Computed values

InGa2AlO6(11-20) surface [R-3], film thickness 5.2 Å; TM; calculated smallest direct gap 2.226 eV
titanium orthosilicate(001) surface [P21/c], film thickness 9.5 Å; optPBE-vdW; calculated smallest direct gap 2.088 eV
Pb3Sn2S3Se2(100) surface [I4mm], film thickness 8.4 Å; HISS; calculated smallest direct gap 1.582 eV
lithium indium selenide(10-10) surface [R-3m], film thickness 5.6 Å; hybrid DFT (HSE06); calculated smallest direct gap 1.449 eV; vs experimental value: bulk LiInSe2 (Pna21): band gap 2.83 eV (298 K)
CaCdPH(11-20) surface [P63mc], film thickness 6.3 Å; HISS; calculated smallest direct gap 2.424 eV
Ca4O3F2 [C2/m]; hybrid DFT (HSE06); calculated smallest direct gap 5.646 eV
Rh2O3(II)-type indium(III) oxide; HSE06@PBE; calculated smallest direct gap 2.405 eV; vs experimental value: In2O3 (Ia-3): optical gap 3.7 eV (roughly, the onset of strong absorption, above a weak onset, at an unstated temperature)
Ge4Se3Te [P21/m], sheet, 1 layer; HSE12s; calculated smallest direct gap 1.565 eV
palladium selenite [C2/m]; HISS; calculated smallest direct gap 3.596 eV
KYO2(11-20) surface [P63/mmc], film thickness 6.9 Å; hybrid DFT (HSE06); calculated smallest direct gap 3.151 eV
MgZnO2 [P-4m2], (100) surface, 11.3 Å film; hybrid DFT (HSE06); calculated smallest direct gap 3.523 eV; vs experimental value: MgZnO2 (alloy, P63mc): band gap 4.5 eV (film)
CdC4N2H4Cl2(100) surface [C2/m], film thickness 11.5 Å; hybrid DFT (HSE06); calculated smallest direct gap 4.018 eV